{"compound": "Ni4SiGe3", "space_group": "Pm, no. 6", "method": "GGA-PBEsol", "volume [Å³ per atom]": 12.8}
{"compound": "CdZn2Te3", "space_group": "P3m1, no. 156", "system": "+2% [1-100] uniaxial strain", "method": "PET-MAD-S 1.6 (machine-learned potential)", "volume [Å³ per atom]": 30.9}
{"compound": "NiTa2O6", "space_group": "P42/mnm", "method": "PBE+U", "volume [Å³ per atom]": 11.7, "lab value": "volume = 11.33 Å³/atom (diffraction)"}
{"compound": "Na2MnO3", "space_group": "C2/m", "method": "PBE+U", "volume [Å³ per atom]": 10.9}
{"compound": "Zr2TiGeO8", "space_group": "Cm", "method": "DFT-LDA", "volume [Å³ per atom]": 12.8}
{"compound": "InGaN2", "space_group": "P3m1, no. 156", "method": "DFT-LDA", "volume [Å³ per atom]": 13.1}
{"compound": "AuCu4In3", "space_group": "P-6m2, no. 187", "method": "PET-OMat-S (machine-learned potential)", "volume [Å³ per atom]": 18.2}
{"compound": "stannite Cu2MnSnS4", "space_group": "I-42m", "system": "+2% biaxial strain in the (110) plane", "method": "GGA-PBEsol", "volume [Å³ per atom]": 20.0}